CoGa3 in P4_2/mnm by optB88-vdW -> volume 15.9 Å³ per atom; vs lab value: volume 15.64 Å³/atom (diffraction)